Simulation summary

| Formula | Symmetry | Case | Method | Remark | Result | experiment |
|---|---|---|---|---|---|---|
| Nb$_{2}$Ti$_{3}$CN$_{4}$ | #8 | V$_\text{N}^{0}$ defect (site 3 of 4), supercell size: 30 atoms | PBEsol | - | mean density of states in a window of roughly ±0.4 eV centred on E$_{F}$ 0.401 states/eV per atom | - |
| MnK$_{2}$Te$_{2}$ | #15 | - | LDA | - | theoretical widest DOS gap near the Fermi level E$_{F}$ 0.926 eV; theoretical energy separation between the highest filled and lowest empty states 0.926 eV | - |
| Ti$_{2}$HfC$_{3}$ | #164 | - | SCAN | - | mean density of states in a window of roughly ±0.4 eV centred on E$_{F}$ 0.134 states/eV per atom | - |
| TiZrSrBaO$_{6}$ | #216 | - | r2SCAN | - | Debye temperature derived from elastic moduli 596.4 K | - |
| LiSbTe$_{2}$ | #166 | (11-20) face, d$_{slab}$ = 8.5 Å | MS2 | - | ionisation energy 4.71 eV | - |
| MoSSe | #186 | two-dimensional crystal, 2L | LDA | doubtful | ionisation energy 6.06 eV | - |
| rutile titanium dioxide | #136 | (1 0 1) face, d$_{slab}$ = 9.9 Å | HSE03 | - | ionisation energy 7.64 eV | TiO2 (P42/mnm): ionisation energy = 8.2 eV ((110) face) |
| Ta$_{10}$Ge$_{3}$Si$_{3}$ | #42 | V$_\text{Ta}^{0}$ defect (next to 2 Ge, 3 Si and 6 Ta), 32-atom supercell, elemental reference states | PBE | - | E$_{f}$ 2.62 eV | - |
| (100) WMoIn2As2 surface | #12 | 14.0 Å slab | PBEsol | - | γ$_{surf}$ 0.77 J/m^2 | - |
| RuRh | C2 | (100) surface, 12.6 Å film | PBEsol | - | γ$_{surf}$ 3.19 J/m^2 | - |
| Zr$_{2}$HfN$_{3}$ | #164 | Na$_\text{Hf}$ defect, doped with 11.1% sodium | PBEsol | - | a-axis lattice constant 3.209 Å; unit cell dimension c 7.858 Å; doped-site bond distance d$_{avg}$, averaged over the 6 nearest neighbours 2.330 Å; change in average atomic volume 0.103 % | - |
| CdZnSe2 | Cm | - | SevenNet-0 (machine-learned potential) | - | formation energy from the elements -0.66 eV per atom | - |